Calculated properties

BeCd4Se5 (space group I-4, no. 82)
functional: HSE06
calculated band-gap energy: 1.94 eV

Hg2Sn2AsSb3 (space group Cm, no. 8)
functional: r2SCAN
calculated band-gap energy: 0.00 eV

4H(a)-tantalum diselenide, +4.5% biaxial (0001) strain at constant perpendicular cell length
functional: r²SCAN+rVV10
calculated band-gap energy: 0.00 eV
experiment: unstrained TaSe2 (P63/mmc): band gap 0 eV (a metal, no gap)

Ru2PtAl4 (space group R-3m, no. 166)
functional: vdW-DF3-opt1
calculated band-gap energy: 0.00 eV

keatite (silica), uniaxial strain ∥ [110]: -3%
functional: PBEsol
calculated band-gap energy: 5.62 eV
experiment: unstrained SiO2 (quartz, P3121): band gap 9.0 eV (approximate)

Sc3Ni2Hg (space group P4/mmm, no. 123)
functional: PBEsol+DMFT
calculated band-gap energy: 0.00 eV

O1-nickel dioxide, uniaxial strain ∥ [0001]: +1.5%
functional: r²SCAN+D3(BJ)
calculated band-gap energy: 1.35 eV

Ba2Sc2O5 (space group Pbam, no. 55)
functional: RS-DDH
calculated band-gap energy: 4.74 eV